Ag6Re2O8TeSe (space group P21) by HSEsol → theoretical lowest direct bandgap 2.09 eV, theoretical E$_g$ (with SOC) 1.89 eV, density ρ 6.42 g/cm3, energy relative to competing phases 76 meV/atom
Ge2 In2 S5 (space group Pna2$_1$) by HSE06 → theoretical lowest direct bandgap 2.52 eV, theoretical E$_g$ (with SOC) 2.52 eV
thallium beryllium chloride Tl$_3$BeCl$_5$ (space group I4/mcm) by HSE06 → theoretical lowest direct bandgap 4.52 eV, theoretical E$_g$ (with SOC) 4.17 eV
perovskite lanthanum rhodate by HSE06 → theoretical lowest direct bandgap 2.13 eV; vs expt.: band gap = 1.35 eV
Os2AsP3 (space group Pm) by r2SCAN+rVV10 → theoretical lowest direct bandgap 1.17 eV
potassium erbium sulfide KErS$_2$ (space group R$\bar{3}$m) by HSE06 (remark: 4f levels left out) → theoretical lowest direct bandgap 4.13 eV
ZrGeO3 (space group P21/c) by r²SCAN → theoretical lowest direct bandgap 2.81 eV
barium lutetium hafnium sulfide BaLu$_2$Hf$_4$S$_{12}$ (space group P$\bar{1}$) by r2SCAN+rVV10 → theoretical lowest direct bandgap 2.33 eV
BaAl2As2 (space group P21/c) by LDA → theoretical lowest direct bandgap 1.14 eV
SrSnSi5N8 (space group Pmn21) by HSE06 → theoretical lowest direct bandgap 3.51 eV, density ρ 4.18 g/cm3
delafossite silver aluminate (space group R$\bar{3}$m) by HSE06 → theoretical lowest direct bandgap 4.16 eV
mercury cadmium titanium oxide HgCdTi$_2$O$_6$ (space group R3) by HSE06 → theoretical lowest direct bandgap 3.67 eV, density ρ 6.97 g/cm3, energy relative to competing phases 34 meV/atom
yttrium bismuth oxide YBi$_3$O$_6$ (space group R3c) by HSE06 → theoretical lowest direct bandgap 3.63 eV
TlNbO3 (space group P4mm) by HSE06 → theoretical lowest direct bandgap 3.41 eV
half-Heusler YAuSn by HSE06 → theoretical lowest direct bandgap 1.45 eV, theoretical E$_g$ (with SOC) 0.00 eV
Ge3SiO8 (space group P3121) by HSE06 → theoretical lowest direct bandgap 5.88 eV
H1 Na1 O9 S1 Se1 Sr2 (space group P3$_1$21) by HSE06 → theoretical lowest direct bandgap 5.29 eV
AgSbO$_3$ (silver antimonate) (space group F$\bar{4}$3m) by HSE06 → theoretical lowest direct bandgap 1.99 eV, theoretical E$_g$ (with SOC) 1.87 eV; vs expt.: AgSbO3 (Fd-3m): band gap = 2.3 eV (powder, spectroscopic ellipsometry); AgSbO3 (phase not stated): band gap = 2.58 eV
Cu1 Hf3 N3 Se2 (space group R$\bar{3}$m) by HSE06 → theoretical lowest direct bandgap 2.02 eV
GaTaO$_4$ (gallium tantalate) (space group C2/m) by HSE06 → theoretical lowest direct bandgap 6.12 eV
Ca1 O13 Si3 Y4 (space group P$\bar{3}$) by HSE06 → theoretical lowest direct bandgap 6.50 eV
V$_2$O$_5$ (vanadium(V) oxide) (space group C2/m) by HSE06 → theoretical lowest direct bandgap 3.74 eV, density ρ 3.12 g/cm3, energy relative to competing phases 5 meV/atom; vs expt.: V2O5 (Pmmn): smallest direct gap = 2.3 eV (powder, diffuse reflectance), density = 3.36 g/cm³ (293 K)
B1 Ca1 O4 Y1 (space group Pnma) by HSE06 → theoretical lowest direct bandgap 6.06 eV
silver aluminum iodide AgAlI$_4$ (space group Pnma) by HSE06 → theoretical lowest direct bandgap 3.77 eV
Nb1 O8 Sc1 Si2 (space group I$\bar{4}$m2) by HSE06 → theoretical lowest direct bandgap 4.69 eV, theoretical E$_g$ (with SOC) 4.49 eV
B2 strontium oxide by HSE06 → theoretical lowest direct bandgap 4.39 eV; vs expt.: SrO (NaCl type, Fm-3m): smallest direct gap = 5.79 eV (single crystal, 2 K, direct gap at X point)
Sr2FeCrO5 (space group Pmc21) by r2SCAN+U → theoretical lowest direct bandgap 1.64 eV
SnTe (tin(II) telluride) (space group Pnma) by HSE06 → theoretical lowest direct bandgap 0.70 eV, theoretical E$_g$ (with SOC) 0.18 eV; vs expt.: SnTe (Fm-3m): band gap = 0.3 eV (0 K); SnTe (NaCl type, Fm-3m): band gap = 0.18 eV (at L)
strontium aluminum nitride Sr$_3$Al$_2$N$_4$ (space group Pnna) by HSE06 → theoretical lowest direct bandgap 3.12 eV, theoretical E$_g$ (with SOC) 3.06 eV
Be2 Cu1 Hg2 In1 Te6 (space group C2) by HSE06 → theoretical lowest direct bandgap 1.50 eV
iridium zinc germanide Ir$_2$ZnGe$_2$ (space group P$\bar{4}$c2) by r²SCAN → theoretical lowest direct bandgap 0.37 eV
Ca1 Cs4 Na3 Sb1 Te3 (space group C2/m) by HSE06+D3 → theoretical lowest direct bandgap 2.32 eV, theoretical E$_g$ (with SOC) 2.19 eV, density ρ 4.17 g/cm3, energy relative to competing phases 15 meV/atom